First-principles data

LiGaS2 [No. 164] was studied in PET-OMAD-S+D3(BJ) (machine-learned potential), where its mean atomic volume equals 15.5 Å^3/atom. Experimentally, LiGaS2 (Pna21) has a volume of 19.90 Å³/atom (diffraction). HfTiTa2Nb2C6 [P3m1] (2 + 2 superlattice) was studied in r2SCAN, where its mean atomic volume equals 11.2 Å^3/atom. Within PBE, ZrTiN2 [No. 164] (2 + 2 superlattice) is found to have a density of electronic states g(E) within roughly 0.4 eV on either side of the Fermi level of 0.357 states/eV per atom. BeBrCl [No. 46] (1 + 1 superlattice) was studied in SevenNet-0+D3(BJ) (machine-learned potential), where its mean atomic volume equals 24.8 Å^3/atom. Within RPBE+D3, a freestanding sheet of Bi2Te3 (two layers, parallel, Te over a deeper Te) is found to have a theoretical minimum direct band gap of 0.694 eV. A sheet of WSeTe (two layers, turned 180°, Se over a hollow) was studied in LDA, where its theoretical band gap equals 0.75 eV. IrPt [P-3m1] (3 + 3 superlattice) was studied in PBEsol, where its mean atomic volume equals 14.5 Å^3/atom. HgZnSSe [No. 160] was studied in r2SCAN+SOC (remark: doubtful: it includes the strain energy of another functional's geometry), where its E_form equals -0.57 eV per atom.